When the (11-20) facet of In3Ga2P3As2 [R3m] (film thickness 4.1 Å) is calculated with GGA-PBEsol, the surface energy per unit area is 0.52 J m⁻². We ran GGA-PBEsol on V_Os^{×} in cubic K2OsBr6 (36 atoms per supercell) and found that its density of states within about 0.4 eV of the Fermi energy is 0.676 states/eV per atom, its DOS spin polarization near EF is -18.76 %, its total spin moment ms of the cell is 6.878 Bohr magnetons and its highest spin moment of any atom is 1.692 Bohr magnetons. We ran GGA-PBE on Cd4Ca4AsP3Cl4 [P-6m2] and found that its ΔE_mix vs. P-6m2 CdCaAsCl and P-6m2 CdCaPCl is 0.010 meV per atom. When SiSn [P3m1] is calculated with LDA, the cell length a is 4.176 Å and the c lattice constant is 10.42 Å. We ran GGA-PBE on Mn_Ni (site 4 of 4) in Fe3Pt3Pd2Ni4 [Pmm2] (25% Mn-doped) and found that its density of states within about 0.4 eV of the Fermi energy is 0.971 states/eV per atom, its DOS spin polarization near EF is -45.70 %, its total spin moment ms of the cell is 16.53 Bohr magnetons and its highest spin moment of any atom is 3.538 Bohr magnetons. When the (010) surface of MgCd3O4 [Amm2] (12.9 Å film) is calculated with LDA, the E_vac − E_VBM is 5.89 eV. We ran GGA-PBEsol on SrPb2F6 [P-3m1] (remark: doubtful) and found that its c lattice constant is 10.13 Å. We ran MACE-MPA-0 (machine-learned potential) on V_Al^{×} in Lu2FeAl3 [R-3m] (24-atom supercell, elemental reference states) and found that its formation energy is 2.14 eV. We ran PW91 on WMo3S8 [P-6m2] and found that its computed largest gap near EF is 0.778 eV and its computed energy separation between the highest filled and lowest empty states is 0.778 eV. When the (0001) surface of corundum-type In2O3 [R-3c] (9.7 Å film) is calculated with r2SCAN+D4 (remark: doubtful: it includes the strain energy of another functional's geometry), the surface energy per unit area is 1.52 J m⁻². When Sb substituting for Ge in GeSiO4 [Cmmm] (1 in 4) is calculated with LDA (remark: doubtful: it includes the strain energy of another functional's geometry), the substitution energy E_sub is 3.67 eV. We ran RPBE on the (001) facet of orthorhombic Ta3N5 (film thickness 10.2 Å) and found that its conduction band minimum below the vacuum level is 3.10 eV. When the (11-20) facet of PdAg3 [P-6m2] (film thickness 4.2 Å) is calculated with GGA-PBEsol, the density of states within about 0.2 eV of the Fermi energy is 0.436 states/eV per atom. We ran r2SCAN+rVV10 on the (100) surface of Ni2Al5 [C2/m] (8.9 Å film) (remark: doubtful: it includes the strain energy of another functional's geometry) and found that its surface energy per unit area is 1.37 J m⁻². We ran GGA-PBEsol on SiGe [Pm] and found that its volume is 21.9 Å³/atom. When the (11-20) facet of TiMoN2 [P-6m2] (film thickness 4.3 Å) is calculated with GGA-PBEsol, the surface energy per unit area is 2.99 J m⁻². When Se_Pb^{×} (site 2 of 2) in Pb3SSe2 [Immm] (30 atoms per supercell) is calculated with HSE, the computed largest gap near EF is 0.959 eV and the computed energy separation between the highest filled and lowest empty states is 0.959 eV. We ran GGA-PBE on a neutral H interstitial in spinel CdIn2O4 [Fd-3m] (28-atom cell) and found that its maximum change in position of a host atom is 0.424 Å. When the (11-20) surface of hcp Ru [P63/mmc] (5.4 Å film) is calculated with GGA-PBE, the surface energy per unit area is 3.32 J m⁻². When the (110) facet of rock-salt YSb [Fm-3m] (film thickness 13.0 Å) is calculated with GGA-PBEsol, the surface energy per unit area is 1.17 J m⁻². When a (11-20)-oriented film of CaAlSi (thickness ≈ 10 Å, indices referred to the ordered cell, Ba substituted for the outermost Ca) is calculated with GGA-PBEsol, the density of states within about 0.2 eV of the Fermi energy is 0.488 states/eV per atom. When a freestanding sheet of In2O2ClBr [Pmm2] (1L) is calculated with PBE+D3 (remark: doubtful), the E_vac − E_VBM is 7.41 eV. Measurements on undoped GaAs0.4P0.6 (alloy, F-43m) find a band gap of 2.1 eV (300 K). When Pb substituting for Ga (site 2 of 5) in Ga5P3As2 [R3m] (1 in 15) is calculated with r²SCAN, the computed largest gap near EF is 0.888 eV and the computed energy separation between the highest filled and lowest empty states is 0.000 eV. We ran GGA-PBE on the (11-20) facet of In4AlP4As [R3m] (film thickness 4.1 Å) and found that its E_vac − E_VBM is 5.60 eV.